Formula & Space group & Case & Functional & Result & measured \\
\hline
C10H10Br4N2Pt & C2/m & - & rVV10 & theoretical minimum vertical band gap 0.620 eV & - \\
Pd3CoPtNi5 & Pm & - & EAM (force field) & atomic volume 12.5 A^3/atom & - \\
Cd4ZnHgSe6 & P1 & - & DFT-HSE06 & theoretical VBM–CBM gap 1.29 eV & - \\
Mg3Cu2Zn2P4 & P-3m1 & -0.8% uniaxial strain along [11-20] & PET-MAD-S 1.6 (machine-learned potential) & strain-induced change in total energy 0.394 meV atom⁻¹; longitudinal stress in uniaxial tension (+) or compression (−) -1.006 GPa & - \\
Mn2IrCo2AuAl2 & Imma & - & DFT-r2SCAN & density of states within about 0.4 eV of the Fermi energy 0.292 states/eV per atom; spin polarization P close to the Fermi level 50.60 %; largest single-site spin moment (m_max) 3.616 μB & - \\
L12 TiPd3 & - & - & rVV10 & atomic volume 15.4 A^3/atom & volume = 13.94 Å³/atom (diffraction) \\
SrPbZn2O2S2 & P3m1 & -1.2% uniaxial strain along [11-20] & r²SCAN+rVV10 & atomic volume 19.0 A^3/atom & - \\
LiScPb2O6 & R3 & - & SevenNet-0+D3(BJ) (machine-learned potential) & B0 93 GPa & - \\